Computed values

1. Al3NiIr2Y3 [P31m], neutral vacancy on the Ir sublattice, 27-atom simulation cell, with respect to the elemental phases: HSE06 hybrid DFT (remark: doubtful: it includes the strain energy of another functional's geometry) formation enthalpy 1.94 eV
2. (101) CaRbF3 surface [P4/mbm], 14.5-Å-thick slab: r2SCAN meta-GGA specific surface energy 0.73 J/m²
3. VNbGe2Sb2 [P4mm], neutral Sb-on-vanadium antisite, 24-atom simulation cell, with respect to the elemental phases: r2SCAN+D3(BJ) formation enthalpy 4.88 eV
4. (11-20) AlB2-type CrB2 surface, 7.4-Å-thick slab: r2SCAN+rVV10 (remark: doubtful: it includes the strain energy of another functional's geometry) specific surface energy 3.32 J/m²
5. Cu4Al2InBS8 [C2]: HSE06 hybrid DFT median optical excitation energy 7.349 eV, mixing enthalpy with respect to I-4 Cu2AlBS4 and I-4 Cu2AlInS4 40.24 meV atom⁻¹
6. Al2TaTi3C2 [P3m1], substitutional Nb impurity at the Ti site (site 2 of 3), on 1 of 12 sublattice sites: r2SCAN meta-GGA energy of substitution 0.21 eV
7. Zr2Nb2CN3 [R3m]: r2SCAN+D3(BJ)-ATM density of electronic states g(E) within roughly 0.2 eV on either side of the Fermi level 0.314 states/eV per atom
8. V2NbTa2C5 [R-3m], Ge substituting for C (next to 3 Nb and 3 V), 1 in 20: DFT (PBEsol) (remark: doubtful: the cells may differ in a second way, such as a distortion that only some of them made, so their differences needn't come from the stated change) density of electronic states g(E) within roughly 0.4 eV on either side of the Fermi level 0.366 states/eV per atom
9. GaIn2N3 [R3], neutral vacancy on the Ga sublattice (site 1 of 2), periodic cell with 24 atoms: vdW-DF-cx total magnetic moment per cell 3 μ_B, maximum site-projected spin moment 0.774 μ_B
10. AlCr7VTa3 [P3m1], neutral vacancy on the Cr sublattice (site 2 of 3), 36-atom simulation cell, with respect to the elemental phases: DFT-LDA (remark: doubtful: it includes the strain energy of another functional's geometry) formation enthalpy 3.20 eV
11. (0001) hexagonal C40 TiSi2 surface, 6.5-Å-thick slab: HSE03 calculated bandgap energy 0.00 eV; vs observed: bulk TiSi2 (Fddd): band gap = 0 eV (a metal, no gap)
12. MgMo4Ir5 [P4/mmm], (110) surface, 5.9 Å film: r2SCAN meta-GGA work function φ 4.66 eV
13. (10-10) Co3Si2 surface [P-3m1], 9.7-Å-thick slab: DFT (PBEsol) specific surface energy 3.13 J/m²
14. Ni2SeS3, P substituting for Se in a sheet, 1 in 6: HSE06 hybrid DFT calculated largest spacing between adjacent energy levels near the Fermi level 0.704 eV, calculated gap between the highest occupied and lowest unoccupied levels 0.000 eV
15. Pt2BaSb2 [C2/m], neutral vacancy on the Ba sublattice, periodic cell with 40 atoms: rev-vdW-DF2 density of electronic states g(E) within roughly 0.4 eV on either side of the Fermi level 0.512 states/eV per atom
16. (100) AuZr8 surface [I4/mmm], 9.6-Å-thick slab: DFT-LDA density of electronic states g(E) within roughly 0.2 eV on either side of the Fermi level 1.362 states/eV per atom
17. (10-11) MnNaCl3 surface [R-3], 21.6-Å-thick slab: PET-OMat-S (machine-learned potential) specific surface energy 0.20 J/m²
18. Co8MoW2Nb [P3m1], neutral Mo-on-W antisite (next to 12 Co, 1 Mo and 3 W), 36-atom simulation cell, with respect to the elemental phases: DFT (PBEsol) formation enthalpy 0.05 eV
19. YNi4Sb2 [P42/mnm]: PET-OMat-S (machine-learned potential) modulus of rigidity (Hill average) 41.67 GPa, Hill Young's modulus EH 112.2 GPa, elastic stiffness coefficient c11 145.5 GPa, elastic stiffness coefficient c12 103.9 GPa, elastic stiffness coefficient c13 104.3 GPa, elastic stiffness coefficient c33 193.4 GPa
20. InAlBSb3 [Imm2]: DFT-LDA average volume per atom 26.2 Å^3/atom
21. Mg4SnTe5 [Imm2]: HSE06 hybrid DFT average volume per atom 35.8 Å^3/atom
22. BaZn2Sb2 [P-3m1], (10-11) surface, 10.5 Å film: r2SCAN+SOC specific surface energy 0.29 J/m²
23. (0001) Cu3Ni2Pt surface [R-3m], 18.8-Å-thick slab: r2SCAN+rVV10 specific surface energy 1.85 J/m²
24. LiFe3C [Pm-3m]: PBEsol+SOC calculated bandgap energy 0.00 eV
25. Mg2SeS5 [C2/c]: rMGGAC calculated bandgap energy 0.00 eV
26. (010) Sn2Au2Sb surface [Cmc2_1], 12.6-Å-thick slab: HSE06 hybrid DFT (remark: doubtful: it includes the strain energy of another functional's geometry) specific surface energy 0.47 J/m²
27. La8As3PSe4 [C2]: r2SCAN meta-GGA average volume per atom 28.9 Å^3/atom
28. FeKO2 [I-42d], substitutional Mn impurity at the Fe site, on 1 of 8 sublattice sites: r2SCAN meta-GGA energy of substitution -0.51 eV
29. BaPt3 [R-3m], Sr substituting for Ba, 1 in 8: r2SCAN meta-GGA density of electronic states g(E) within roughly 0.4 eV on either side of the Fermi level 0.451 states/eV per atom
30. Mo: r2SCAN meta-GGA density of electronic states g(E) within roughly 0.4 eV on either side of the Fermi level 0.607 states/eV per atom
31. Li2TeI6 [R-3], nanosheet, 1-layer-thick film: r2SCAN+D3(BJ) formation energy from the elements -0.89 eV/atom
32. (110) Ag4Au surface [I4/mmm], 4.1-Å-thick slab: r2SCAN meta-GGA density of electronic states g(E) within roughly 0.2 eV on either side of the Fermi level 0.338 states/eV per atom